Simulation summary

Formula & Symmetry & System & Functional & V/N [Å³/atom] & experiment \\
\hline
calcium thioaluminate & I-4, No. 82 & - & r²SCAN+rVV10 & 22 & - \\
Ta5Si3C & P63/mcm, No. 193 & - & DFT-PBE & 15 & - \\
LiFe2NbO6 & R3, No. 146 & - & r²SCAN+U & 10 & - \\
Rb2PbTa2O7 & Fmm2, No. 42 & - & DFT-r2SCAN & 15 & - \\
Ba2Al5Si3 & P4mm, No. 99 & treated as non-magnetic & DFT-r2SCAN & 23 & - \\
Ba2BiScO6 & Fm-3m, No. 225 & - & DFT-PBE & 15 & - \\
NaAg4P2 & Cmmm, No. 65 & - & r²SCAN+rVV10 & 18 & - \\
CaSmAlO4 & I4mm, No. 107 & - & DFT-r2SCAN & 11 & - \\
Ho2OsGa6 & Fm-3m, No. 225 & - & DFT-r2SCAN & 18 & - \\
Mg2ZnN2 & P3m1, No. 156 & - & DFT-HSE06 & 11 & - \\
epsilon-FeO(OH) & Pmn21 & - & r²SCAN+U & 8 & volume 8.19 Å³/atom (diffraction) \\
Li2Ge2O5 & Ccc2 & - & r²SCAN+rVV10 & 12 & - \\
CaCdBi2 & I4/mmm, No. 139 & - & DFT-r2SCAN & 30 & - \\
HoPt4Au2Tl & I4/mmm, No. 139 & - & vdW-DF3-opt2 & 18 & - \\
BaH3BO4 & R3, No. 146 & - & r²SCAN+rVV10 & 10 & - \\
Y2Ir2In & P4/mbm & - & DFT-PBE & 22 & - \\